Simulation summary

Compound & Space group & System & Functional & Remark & Result & measured \\
\hline
CaAl2Si2-type Mg₂BaAs₂ & - & - & MACE-MPA-0 (machine-learned potential) & - & atomic volume 27.4 Å³ per atom & - \\
NaCl-type AlSb & - & - & r2SCAN & - & atomic volume 23.6 Å³ per atom & AlSb (F-43m): volume = 28.86 Å³/atom (diffraction) \\
β-Ge3N4 & P63/m & +3% biaxial strain in the (0001) plane & PBE & - & electron effective mass m* 0.21 m_e & - \\
sodium vanadium titanium oxide NaVTiO₄ & Pnma & - & PBE+U & - & cell length a 9.430 Å; length of lattice vector b 3.028 Å; lattice parameter c 11.35 Å & - \\
Ga2AlN3 & Imm2 & +2% uniaxial strain along [010] & r2SCAN+rVV10+SOC & - & atomic volume 11.1 Å³ per atom & - \\
yttrium aluminum nitride Y₂AlN₃ & C2/m & - & PET-OMAD-S (machine-learned potential) & - & atomic volume 12.7 Å³ per atom & - \\
Ag₄Cu₃Al intermetallic & Pmm2 & biaxial ε∥ = +3%, (100) plane & LDA & - & density of states N(E) averaged over approximately EF ± 0.2 eV 0.319 states/eV per atom; strain energy per atom 14.79 meV atom⁻¹; mean biaxial stress (tension positive) 5.460 GPa & - \\
barium lead zirconium oxide BaPbZr₂O₆ & I4mm & +1.6% biaxial (001) strain at constant perpendicular cell length & PBEsol & - & calculated minimum vertical band gap 3.212 eV & - \\
ordered Hf₀.₂₅Zr₀.₇₅Se₂ & I4̄2m & - & LDA & doubtful: it includes the strain energy of another functional's geometry & heat of formation -1.14 eV/atom & - \\
emplectite (BiCuS₂) & - & biaxial ε∥ = +3.6%, (001) plane & PBEsol+U & - & calculated minimum vertical band gap 0.702 eV & unstrained BiCuS2 (Pnma): band gap = 1.65 eV (approximate value) \\
SrCaTi2O6 & I-42m & +3% shear strain between [100] and [001] & vdW-DF2 & doubtful & hole effective mass (harmonic mean over directions) 2.312 m_e & - \\
TiWSe₂Te₂ & P6̄m2 & - & PBE & doubtful: it includes the strain energy of another functional's geometry & heat of formation -0.50 eV/atom & - \\
ordered Ga₀.₅Al₀.₅P & P4̄m2 & +1.5% biaxial (001) strain at constant perpendicular cell length & rSCAN & - & strain energy per atom 5.805 meV atom⁻¹; mean biaxial stress (tension positive) 2.934 GPa & - \\
Ti₂ZrHfSi₂Ge₂ & Pm & - & r2SCAN & - & density of states N(E) averaged over approximately EF ± 0.4 eV 0.338 states/eV per atom & - \\
rock-salt LiBr & - & - & PBE+D3(BJ) & - & static dielectric constant κ 12.0 & static permittivity = 13.25 (tabulated) \\
Ti₂N₂O & Cmc2₁ & +1.5% [100] uniaxial strain, lateral dimensions fixed & PBE & doubtful & hole effective mass (harmonic mean over directions) 1.967 m_e & - \\
Nb₄C₃Si MAX phase & - & - & PET-MAD-S 1.6 (machine-learned potential) & without LO-TO splitting & highest phonon wavenumber at q = 0 (without LO–TO splitting) 574 cm-1 & - \\
ordered AlSe₀.₅S₀.₅ & R3m & - & PET-OMat-S+D3(BJ) (machine-learned potential) & - & wavenumber of the lowest-lying optical phonon at the Brillouin zone centre (negative if imaginary) 71.22 cm-1 & - \\
HfPbO₂S & Pmm2 & pressurized to 16 GPa & PBE & doubtful & calculated minimum vertical band gap 1.208 eV & - \\
lead oxide PbO & - & 2D slab, in-plane εxx = εyy = +1% & HSE06@PBE & - & calculated minimum vertical band gap 3.939 eV & - \\
RuCo₂ intermetallic & P3̄m1 & lattice fixed to that of FeCo₂ & PBEsol & - & avg. NN distance rNN 2.415 Å; avg. NN distance at the Ru site (12 neighbors) 2.491 Å & - \\
Ag3ClBr2 & P-3m1 & - & r2SCAN & - & static dielectric constant κ 12.0 & - \\
cuprostibite (Cu₂Sb) & - & - & MACE-MPA-0 (machine-learned potential) & - & atomic volume 16.5 Å³ per atom & volume = 16.28 Å³/atom (diffraction) \\
ordered Si₀.₅Sn₀.₅ & Fm3̄m & - & CHGNet 0.3.0 (machine-learned potential) & - & atomic volume 24.1 Å³ per atom & - \\
Zr₂GeSiO₈ & I4̄ & biaxial ε∥ = -1%, (100) plane & PBE & - & atomic volume 10.3 Å³ per atom & - \\
Cd2ZnS3 & I-4m2 & +3% uniaxial strain along [100], other dimensions held & r2SCAN & - & calculated minimum vertical band gap 1.622 eV & - \\
NbWS₂Se₂ & P3m1 & biaxial ε∥ = -3%, (0001) plane & PBE+D3(BJ) & - & cell length a 3.188 Å; lattice parameter c 12.48 Å; density 7.541 g/cm³; avg. NN distance rNN 2.460 Å; shortest center-to-vertex distance in the S coordination polyhedron 2.404 Å; maximum distance from S to its first-shell neighbors 2.427 Å & - \\
BaNa₂NCl & P4/mmm & - & PBEsol & - & atomic volume 23.9 Å³ per atom & - \\
potassium copper arsenide K₃Cu₃As₂ & R3̄m & biaxial ε∥ = +3%, (0001) plane & HSEsol & - & calculated minimum vertical band gap 2.023 eV & - \\
molybdenum aluminum germanide MoAlGe & P3₂12 & +2.4% biaxial (0001) strain at constant perpendicular cell length & PBEsol & - & density of states N(E) averaged over approximately EF ± 0.2 eV 0.596 states/eV per atom; strain energy per atom 20.07 meV atom⁻¹; mean biaxial stress (tension positive) 8.608 GPa & - \\
InGa2Sb3 & Cm & - & PET-MAD-S 1.6+D3(BJ) (machine-learned potential) & - & wavenumber of the lowest-lying optical phonon at the Brillouin zone centre (negative if imaginary) 39.34 cm-1 & - \\
Ag2TaNbO6 & R-3 & - & HSE06 & - & calculated electronic band gap 2.84 eV & - \\